{"formula": "tetragonal La₄RhPd(1 0 1)", "sg": "P4/mcc, no. 124", "case": "7.1 Å film", "xc": "PBEsol", "DOS within ~0.2 eV of EF [states/eV per atom]": 1.228}
{"formula": "L21 ZrPd₂In", "xc": "r²SCAN", "a-axis length [Å]": 6.581, "volumetric mass density [g/cm³]": 9.763, "mean distance to the closest neighbouring atom [Å]": 2.849, "shortest nearest-neighbor distance [Å]": 2.849, "measured": "a = 6.553 Å (polycrystal, powder X-ray diffraction)"}
{"formula": "Ta3W2Ru", "sg": "P4/mmm", "case": "(110) surface, 9.0 Å film", "xc": "r²SCAN+SOC", "DOS within ~0.2 eV of EF [states/eV per atom]": 0.730}
{"formula": "trigonal SrCu₂GeS₄", "sg": "P3₂21, no. 154", "case": "neutral interstitial strontium, 24-atom cell, from the pure elements", "xc": "mBEEF", "remark": "doubtful: it includes the strain energy of another functional's geometry", "formation energy [eV]": -0.24}
{"formula": "tetragonal CaRu₄Sn₆", "sg": "I4̄2m, no. 121", "xc": "HISS", "DOS within ~0.4 eV of EF [states/eV per atom]": 0.362}
{"formula": "spinel tin nitride", "xc": "GLLB-SC", "computed energy band gap [eV]": 1.40, "measured": "band gap 1.6 eV (powder, soft X-ray absorption and emission spectroscopy)"}
{"formula": "tetragonal Sc₄HfPd₅(1 1 0)", "sg": "P4/mmm, no. 123", "case": "9.2 Å film", "xc": "r²SCAN", "surface energy σ [J/m^2]": 1.33}
{"formula": "Pt5Al", "sg": "C2/m", "xc": "EAM (force field)", "volume per atom [A^3/atom]": 15.1}
{"formula": "Au2SnBi2", "sg": "P-1", "case": "Hg substituting for Au (7-fold site), 1 in 12", "xc": "LDA", "remark": "doubtful: it includes the strain energy of another functional's geometry", "substitution energy [eV]": -0.26}
{"formula": "Hf₃RhCu₂", "case": "(110) thin film, about 9 Å thick ({110} on the underlying cubic axes), with Ag for the outermost Cu", "xc": "PBEsol", "DOS within ~0.2 eV of EF [states/eV per atom]": 0.985}
{"formula": "triclinic ordered MoVS₃.₅Se₀.₅", "sg": "P1, no. 1", "xc": "rVV10", "DOS within ~0.4 eV of EF [states/eV per atom]": 0.590}
{"formula": "rhombohedral InFeB₂O₆", "sg": "R3̄, no. 148", "case": "indium-site lead, 1 in 4", "xc": "HSE06", "remark": "not the ground state; doubtful: it includes the strain energy of another functional's geometry", "substitution energy [eV]": 2.74}
{"formula": "rutile tin dioxide", "case": "tin-site selenium, 1 in 8", "xc": "PBEsol", "substitution energy [eV]": 3.95}
{"formula": "tetragonal SrPd₂InSi(1 0 0)", "sg": "P4/nmm, no. 129", "case": "4.3 Å film", "xc": "HSE06", "computed energy band gap [eV]": 0.00}
{"formula": "Sc2S2BrI", "sg": "Pmm2", "case": "sheet, 1 layer", "xc": "LDA", "remark": "doubtful", "electron affinity [eV]": 4.56}
{"formula": "orthorhombic Sc₂SbSe", "sg": "Pnma, no. 62", "xc": "PET-OMat-S (machine-learned potential)", "bulk elastic modulus [GPa]": 70}
{"formula": "trigonal ordered Cd₀.₅Zn₀.₅S₀.₂₅Se₀.₇₅", "sg": "P3m1, no. 156", "case": "selenium-site arsenic (next to 4 Zn), 1 in 12", "xc": "LDA", "remark": "doubtful", "cell spin magnetic moment [μ_B]": 0.425, "largest atomic spin magnetic moment [μ_B]": 0.067}
{"formula": "orthorhombic La₅SnGe₂", "sg": "Fmmm, no. 69", "case": "neutral tin-site vacancy, 32-atom cell, from the pure elements", "xc": "PBEsol", "formation energy [eV]": 3.34}
{"formula": "AsP₅", "case": "neutral phosphorus-site vacancy (site 4 of 5) in a sheet, 30-atom cell", "xc": "sX-LDA", "remark": "doubtful", "electron affinity [eV]": 4.67}
{"formula": "orthorhombic SrFeN₂", "sg": "Cmce, no. 64", "xc": "r²SCAN", "DOS within ~0.4 eV of EF [states/eV per atom]": 0.611}
{"formula": "monoclinic RbAgHgSe₂(0 1 0)", "sg": "C2/m, no. 12", "case": "8.8 Å film", "xc": "SevenNet-0 (machine-learned potential)", "surface energy σ [J/m^2]": 0.13}
{"formula": "Ni4In2SnBi5", "sg": "P-42m", "xc": "PBEsol", "formation energy [eV per atom]": -0.01}
{"formula": "rhombohedral Mn₃FeSi₄", "sg": "R3, no. 146", "xc": "r²SCAN", "DOS within ~0.4 eV of EF [states/eV per atom]": 0.416, "spin polarisation in the vicinity of the Fermi level [%]": -43.97, "largest atomic spin magnetic moment [μ_B]": 2.207}
{"formula": "V2O3", "sg": "C2/m", "case": "(100) surface, 14.9 Å film", "xc": "HSE06", "DOS within ~0.2 eV of EF [states/eV per atom]": 0.207}